| Formula | Symmetry | Functional | Volume per atom [Å³ per atom] | experiment |
|---|---|---|---|---|
| trigonal Cs3PbGe2Br9 | P-3m1, no. 164 | r2SCAN+rVV10 | 35.4 | - |
| tetragonal K2MnGeTe4 | I-42m, no. 121 | r2SCAN+rVV10 | 32.0 | - |
| hexagonal Y3PdCd3Ge2 | P-62m, no. 189 | r2SCAN | 21.8 | - |
| orthorhombic ScZr3 | Pmm2, no. 25 | r2SCAN | 23.6 | - |
| cubic K2HfOsO6 | Fm-3m, no. 225 | r2SCAN | 12.7 | - |
| monoclinic C9H8BrIOSe | P2_1, no. 4 | r2SCAN+rVV10 | 13.0 | volume 13.95 Å³/atom (293 K, diffraction) |
| hexagonal Zr2RuGa3 | P6_3/mmc, no. 194 | r2SCAN | 16.7 | - |
| orthorhombic YSc2Cu4Ge4 | Immm, no. 71 | r2SCAN | 16.3 | - |
| Ca3Ti2O7 | Pbcn | r2SCAN | 11.9 | - |
| K3Pb2NpTe6 | C2/m | r2SCAN+rVV10 | 36.6 | - |
| tetragonal Y3Pt5Cu2 | P4/mbm, no. 127 | r2SCAN | 17.9 | - |
| Sc3HfZr4N8 | R-3m | r2SCAN | 11.7 | - |
| Sc3PtZn2 | P-3m1 | r2SCAN | 18.1 | - |
| tetragonal RbAgC2 | P4/mmm, no. 123 | r2SCAN | 26.8 | - |
| orthorhombic TaNbW2B4 | Pmm2, no. 25 | r2SCAN | 10.8 | - |
| monoclinic Mg6In5Ge | P2/m, no. 10 | r2SCAN | 22.1 | - |
| tetragonal Ba2Pd4PtSn3 | P-4m2, no. 115 | r2SCAN | 23.6 | - |
| NaCl-type holmium monobismuthide | - | r2SCAN+rVV10 | 30.4 | volume 30.20 Å³/atom (diffraction) |
| orthorhombic CaLaAg3 | Cmcm, no. 63 | r2SCAN | 25.7 | - |
| hexagonal LaNi2Zn3 | P6/mmm, no. 191 | r2SCAN | 16.1 | - |
| tetragonal Ca2NiIrN2 | P4_2/mnm, no. 136 | r2SCAN | 15.6 | - |
| monoclinic CaAsI | P2_1/m, no. 11 | r2SCAN+rVV10 | 28.9 | - |
| monoclinic Pu2I5 | C2/c, no. 15 | r2SCAN+U | 38.9 | - |
| monoclinic C6H6Au2N4Sn | C2/c, no. 15 | r2SCAN+rVV10 | 15.2 | volume 16.35 Å³/atom (295 K, diffraction) |